DFT results

compound; symmetry; system; measured; theory; remark; calculated bandgap [eV]
HfO6SiSn2; R3; two-dimensional (2D) nanosheet, layer count 4; -; rVV10; -; 2.0
MgRhZn(001); I4/mmm; slab thickness = 13.6 Å; -; HSE; -; 0.0
Ga2S2Te; Cc; -; -; HSEsol; -; 2.6
4H hexagonal metallic silver(11-20); -; slab thickness = 5.7 Å; bulk Ag (Fm-3m): band gap = 0 eV (a metal, no gap); SCAN+rVV10; -; 0.0
Mo2Nb2Zr; -; (001)-oriented film, thickness t ≈ 9 Å (ordered-cell indices), Ta substitution at the outermost Mo sites; -; HSEsol; -; 0.0
AgCl6Cs2Ir(110); Fm-3m; slab thickness = 10.7 Å; -; sX-LDA; -; 1.5
BaI4; P-1; -; -; HSE; -; 2.5
CsS3Sn(110); P-1; slab thickness = 14.4 Å; bulk CsS3Sn (triclinic, P-1): band gap = 2.44 eV; r2SCAN+rVV10+SOC; -; 2.3
Pt3TeS5; Cm; sheet, 2 layers; -; HSE06+D3(BJ); -; 1.0
full-Heusler AuBiSr2(110); -; slab thickness = 11.1 Å; -; HSE12s; -; 0.5
GaInN3Y; -; (100)-oriented film, thickness t ≈ 11 Å (ordered-cell indices), Sb substitution at the outermost N sites; -; HSE; -; 0.6
I4InLiO12; P-1; -; band gap = 4.27 eV (optical diffuse reflectance); rVV10; -; 3.0
La3Pt4Ge2Si2; Immm; -; -; HSE; -; 0.0
Co2Fe2Ni(11-20); R3m; slab thickness = 4.9 Å; -; HSE; -; 0.0
Rb2Te5(110); C2/m; slab thickness = 6.7 Å; -; HSE; -; 1.8
potassium hexachlorotechnetate(IV); -; (111)-oriented film, roughly 11 Å in thickness, outermost K sites occupied by Ag; -; HSE; -; 0.0
MnNi; P2/m; -; MnNi (L1_0, P4/mmm): band gap = 0 eV (a metal, no gap); r²SCAN; doubtful: it relaxed to a cell whose proportions differ from the given one's by over 8%; 0.0
CoCuPt2(110); P4/mmm; slab thickness = 7.6 Å; -; DFT-LDA; -; 0.0
Cu10MoV; C2/m; -; -; DFT-LDA; -; 0.0
BaSr2Y3Ag3In3; Imm2; -; -; HSE12; -; 0.0
strontium metavanadate; C2/m; -; -; HSE; -; 4.0
platinum; I4/mmm; -; Pt (Fm-3m): band gap = 0 eV (a metal, no gap); DFT-LDA; -; 0.0
rock-salt neptunium monotelluride(110); -; slab thickness = 10.8 Å; -; HSE; -; 0.0
I2N2S; P2_1/c; two-dimensional (2D) nanosheet, layer count 2; -; HSE06+D3(BJ); -; 2.7
AgInNi2; P-3m1; -; -; GGA-PBEsol; -; 0.0
BGa5N6; P-62m; -; -; DD-PBE0; -; 3.2
Bi3SbSc4(010); P2/c; slab thickness = 8.3 Å; -; DFT-LDA; -; 0.0
Ag3W5(100); Immm; slab thickness = 5.0 Å; -; HSE; -; 0.0
SrAuP; P213; (001) surface, 6.5 Å film; -; r2SCAN+SOC; -; 0.2
BrFFr3H; C2/m; -; -; HSE; -; 3.2
BaBiCdPSr(100); Cmc2_1; slab thickness = 9.2 Å; -; HSE; -; 0.8
Co3NiPd; Cmcm; -; -; MS-B86bl; -; 0.0